Mn3Pt12Cu [#123] by PBEsol+SOC -> net magnetic moment μ 0.79 μB/atom
CoPd5 [P-6m2], +0.8% biaxial strain in the (0001) plane by PBEsol+DMFT -> calculated band gap Eg 0.00 eV
Ti2SiCrC4 [#156], same cell size and shape as Ti2SiMoC4 by DFT-r2SCAN -> mean NN distance 1.972 Å, average nearest-neighbor distance at the 4-coordinate Cr site 1.962 Å
NaMg5 [#191] by SevenNet-l3i5 (machine-learned potential) -> atomic volume 27.3 Å3/atom
S [#221] by DFT-PBEsol -> atomic volume 16.4 Å3/atom; vs observed: S (Fddd): volume = 25.52 Å³/atom (diffraction)
Cs3K2AuBi2 [#166], [0001], [11-20] shear strain component = +3.6% by DFT-PBEsol -> electron effective mass m* 0.15 mₑ
ZrSe3, isolated sheet, +2.4% equibiaxial in-plane strain by DFT-PBEsol -> calculated lowest direct bandgap 0.784 eV
Sr2Sc2O5 [#123], -1.5% biaxial strain parallel to (100) by rigid-ion Morse (force field) -> atomic volume 14.6 Å3/atom
Nb2MnFeIr2Al2 [#115], +0.75% biaxial strain parallel to (001) by DFT (LDA) -> atomic volume 13.7 Å3/atom
NaCl by DFT-PBEsol -> average high-frequency dielectric constant 2.568, static refractive index n(0) averaged over directions 1.603, ne − no 0.000; vs observed: electronic permittivity = 2.25 (cubic), refractive index = 1.544 (halite, cubic, at 589 nm)
Rb2PdPtO4 [#38], -2.4% biaxial strain parallel to (100) by DFT-r2SCAN -> lattice parameter a 6.029 Å, length of lattice vector b 4.657 Å, c lattice constant 11.76 Å, crystallographic density Dx 5.396 g/cm3, mean NN distance 2.164 Å, shortest O–X distance (X in the first shell) 1.962 Å
Nb2TiCrN4 [#74] by DFT-r2SCAN -> ΔHf -1.25 eV per atom
TaWRuNi5 [#38] by vdW-DF-cx -> density of states N(E) averaged over approximately EF ± 0.2 eV 0.674 states/eV per atom
Ru2PtPdNi4 [#25] by MACE-MPA-0 (machine-learned potential) -> bulk modulus B 228 GPa
TiRhCoCu [#216] by DFT-PBEsol -> bulk modulus B 210 GPa
SrMoPO2 [#123] by r2SCAN+rVV10 -> density of states N(E) averaged over approximately EF ± 0.2 eV 0.305 states/eV per atom
BaNdMn2O5 [#123] by PBEsol+SOC -> density of states N(E) averaged over approximately EF ± 0.2 eV 0.670 states/eV per atom, largest atomic spin magnetic moment 3.474 μ_B, maximum on-site orbital magnetic moment (absolute value) 1.599 μ_B
LiTaSe3 [Pnma] by DFT-r2SCAN (remark: doubtful: the gap is so narrow that the bands may be inverted) -> reciprocal of the direction-averaged inverse hole effective mass 0.716 mₑ
beta-O [#166], -2% biaxial strain parallel to (0001) by HSE06+D3 (remark: doubtful: two programs disagree under rVV10) -> atomic volume 18.4 Å3/atom
Fe6Ga2N [#225] by DFT-HSE06 (remark: doubtful) -> atomic volume 12.5 Å3/atom
Cd4Se3Te [#8], -1.2% biaxial strain parallel to (100) by Stillinger-Weber (force field) -> atomic volume 28.7 Å3/atom
Ga2Mg5Bi [I4/mmm], +1.6% biaxial strain in the (001) plane by v2-sregTM -> calculated band gap Eg 0.00 eV
Au3AgIn3Sb2 [I-4m2] by DFT-PBEsol -> calculated band gap Eg 0.00 eV
IrCo3Ni3 [#160] by DFT-r2SCAN -> atomic volume 11.4 Å3/atom
VSnGe [#151] by PBEsol+DMFT -> maximum PM-phase persistent d-shell moment 0.478 μ_B, maximum instantaneous local moment of a d shell 2.020 μ_B, quasiparticle mass renormalization 1.440
Bi2Sb2Te3S3 [#6] by rVV10 -> atomic volume 30.7 Å3/atom
Cd3S2Te [#9] by DFT-HSE06 -> atomic volume 28.5 Å3/atom
HfSnO4 [#31], +2% axial strain in the [001] direction by DFT-PBEsol -> calculated band gap Eg 2.27 eV
MgPb2ZnTe4 [#156] by r2SCAN0 -> calculated band gap Eg 2.01 eV
AuAgSi4P4 [#13] by DFT-r2SCAN -> density of states N(E) averaged over approximately EF ± 0.4 eV 0.163 states/eV per atom
FeRh2Ge [I4/mmm], spins up-up-down by DFT-PBEsol -> mean NN distance 2.598 Å
brownmillerite Sr2In2O5, -0.5% axial strain in the [010] direction by DFT-PBEsol (remark: doubtful) -> reciprocal of the direction-averaged inverse hole effective mass 0.723 mₑ